Calculated properties

crystal, symmetry, system, theory, remark, result, observed
monoclinic AlNbO4, C2/m, -, AM05, doubtful, electron effective mass 1.26 m0, -
CAuClSe, Cmcm, -0.5% biaxial strain in the (010) plane, LDA, -, electron effective mass 0.96 m0, -
Ba3ZrTi2O9, "Amm2, no. 38", under 6 GPa pressure, evGW0@r2SCAN, -, computed bandgap 4.04 eV, -
lead sulfide, "Amm2, no. 38", -, PBEsol, -, V/N 28.9 Å3/atom, "PbS (Fm-3m): volume 25.91 Å³/atom (150 K, diffraction)"
TiNi2Si6, "P-3m1, no. 164", -, r2SCAN, -, a-axis length 3.695 angstrom; lattice constant c 10.70 angstrom; calculated density 4.379 g/cc; mean nearest-neighbour distance 2.340 angstrom, -
Zr3TiS8, "R-3m, no. 166", under 2 GPa pressure, rev-vdW-DF2, -, V/N 21.1 Å3/atom, -
Zr5NbC5, "C2/m, no. 12", -0.75% uniaxial deformation along [001], PBEsol, -, V/N 13.4 Å3/atom, -
Co4Ga3Al, "R-3m, no. 166", under 1.5 GPa pressure, r2SCAN, -, computed bandgap 0.00 eV, -
ScWO4, "Cmmm, no. 65", -, HSE06, -, formation energy from the elements -2.67 eV/atom, -
MgHgS2, "Cm, no. 8", -, LDA, doubtful: it includes the strain energy of another functional's geometry, formation energy from the elements -0.89 eV/atom, -
CdZn3S4, "I-42m, no. 121", -, HSE06, -, calculated density 4.296 g/cc; mean nearest-neighbour distance 2.370 angstrom; a-axis length 5.533 angstrom; lattice constant c 11.03 angstrom; Zn-site bond length averaged over the 4 nearest neighbours 2.353 angstrom, -
Ag5Pd3Al, "Imm2, no. 44", (010) in-plane biaxial strain of +2.4%, PBEsol, -, electronic density of states near the Fermi level (within about 0.2 eV) 0.319 states/eV per atom; E_strained − E_unstrained 10.61 meV per atom; half-trace of the in-plane stress tensor (compression negative) 4.574 GPa, -
Ag6InSn, P-6m2, -, PBEsol, -, V/N 17.9 Å3/atom, -
LiC2N3, "Cmcm, no. 63", -, r2SCAN, doubtful, electron effective mass 1.06 m0, -
Zr4AsP3, "Pm-3m, no. 221", at the lattice parameters of Am4AsP3, HSE12s, -, computed bandgap 0.00 eV, -
Mn2Fe5Pd, "Imm2, no. 44", -, PBEsol+DMFT, not the ground state, largest long-lived d-shell local moment in the paramagnetic state 1.453 Bohr magnetons; maximum equal-time d-shell moment 2.243 Bohr magnetons; QP mass enhancement 2.018, -
silica, "C2/m, no. 12", -, PBEsol, -, formation energy from the elements -2.84 eV/atom, "SiO2 (alpha quartz, P3121): formation enthalpy -910.94 kJ/mol"
MgIn2SiN4, I-42m, -, r2SCAN, -, V/N 12.9 Å3/atom, -
Co2TaSi2, I4/mmm, -, WC, "doubtful: the average over energy may be far from the value at the Fermi level itself, and can even change the other way", electronic density of states near the Fermi level (within about 0.2 eV) 0.471 states/eV per atom, -
WMo2Ru3, "P-6m2, no. 187", -, PBEsol, -, V/N 14.4 Å3/atom, -
Mo2Cr2C3, "C2/m, no. 12", -0.75% uniaxial deformation along [010], SevenNet-l3i5 (machine-learned potential), -, E_strained − E_unstrained 0.277 meV per atom; σ_uniaxial (tensile > 0) -1.150 GPa, -
In3BP4, Imm2, +2.4% biaxial strain in the (001) plane, PET-MAD-S 1.6 (machine-learned potential), -, V/N 23.0 Å3/atom, -
Zr6FeSb2, "P-62m, no. 189", -, r2SCAN+rVV10, -, computed bandgap 0.00 eV, -
Be2HgZnTeSe3, "Cm, no. 8", (001) in-plane biaxial strain of -0.8%, r2SCAN, -, electron effective mass 0.16 m0, -